Calculated properties

TPSS predicts that WRu5Al4 (space group P4/mmm) has a volume of 14 Å³/atom. PET-OMat-S (machine-learned potential) predicts that WV$_{4}$ (space group I4/m) has a volume of 14 Å³/atom. PET-OMAD-S (machine-learned potential) gives FeCrV$_{4}$ (space group P4/mmm) (+1% (001) biaxial strain) a volume of 12 Å³/atom. r2SCAN predicts that Pt4NiHg (space group P4/mmm) has a volume of 15 Å³/atom. PET-OMAD-S+D3(BJ) (machine-learned potential) predicts that Mo$_{3}$S$_{2}$SeTe$_{3}$ (space group Cm) has a volume of 20 Å³/atom. rVV10 gives GeSi3O8 (space group Cmmm) a volume of 9 Å³/atom. r2SCAN gives Pb3ZnSn2Te6 (space group Amm2) a volume of 33 Å³/atom. PET-MAD-S 1.6 (machine-learned potential) predicts that ordered Cd$_{0.75}$Hg$_{0.25}$Te (space group Pmm2) has a volume of 35 Å³/atom. HSE06 predicts that AgHg2InSe4 (space group I-42m) (-2% biaxial strain in the (001) plane) has a volume of 28 Å³/atom. HSE06 gives Li$_{3}$PSe$_{4}$ (lithium tetraselenophosphate) (space group I-42m) a volume of 23 Å³/atom. PBEsol+D3 predicts that HgAgNaSiSeTe$_{3}$ (space group P1) has a volume of 28 Å³/atom. r2SCAN+SOC gives PdPtRhNb (space group I-4m2) a volume of 15 Å³/atom. PBEsol predicts that Al$_{3}$N$_{2}$As (space group P6$_{3}$mc) has a volume of 14 Å³/atom. r2SCAN predicts that GaLaCaSi (space group Amm2) has a volume of 26 Å³/atom. PBEsol gives GaAlCu$_{2}$S$_{2}$Se$_{2}$ (space group C2) a volume of 20 Å³/atom. LDA predicts that SiS (silicon monosulfide) (space group Cmc2$_{1}$) (+1% (010) biaxial strain) has a volume of 21 Å³/atom. rev-vdW-DF2 gives ScRh2PtB (space group P4/mmm) a volume of 14 Å³/atom. r2SCAN predicts that CdBeGeSO$_{3}$ (space group P1) has a volume of 14 Å³/atom. PBEsol gives CdAgCsO$_{2}$ (space group C2/m) a volume of 21 Å³/atom. HISS gives LiAuNb (space group Cmme) (under an applied pressure of 3 GPa) a volume of 16 Å³/atom. r2SCAN gives Sn$_{2}$CuCo (space group I-4m2) (remark: doubtful) a volume of 17 Å³/atom. TM gives Lu2GaAl2N5 (space group I-4m2) a volume of 13 Å³/atom. MACE-MPA-0 (machine-learned potential) gives Cs2RbI3 (space group P-3m1) a volume of 56 Å³/atom. r2SCAN predicts that Pb2CdSe2Te (space group P-3m1) has a volume of 29 Å³/atom. PET-OMAD-S (machine-learned potential) gives AgCuLa$_{4}$Mg$_{6}$ (space group Fmm2) a volume of 25 Å³/atom. r2SCAN+rVV10 predicts that VAu$_{3}$Se$_{4}$ (space group P-43m) has a volume of 26 Å³/atom. vdW-DF-cx gives ZnAu$_{3}$ (space group P4/mmm) a volume of 16 Å³/atom. In the lab, ZnAu3 (Cmce) shows a volume of 16.26 Å³/atom (diffraction). HSE06 predicts that CdSnSe (space group P3m1) has a volume of 26 Å³/atom. r2SCAN gives ordered Hf$_{0.5}$Zr$_{0.5}$Cr$_{2}$ (space group F-43m) a volume of 15 Å³/atom. LDA gives RbAsS2 (space group Cc) (+1% biaxial strain in the (010) plane) a volume of 29 Å³/atom. r2SCAN predicts that RuW$_{2}$Ta$_{2}$ (space group Fmmm) has a volume of 16 Å³/atom. SevenNet-0 (machine-learned potential) predicts that langasite-type Ca$_{3}$Ga$_{3}$Si$_{2}$TaO$_{14}$ has a volume of 13 Å³/atom. In the lab, it shows a volume of 12.34 Å³/atom (293 K, diffraction).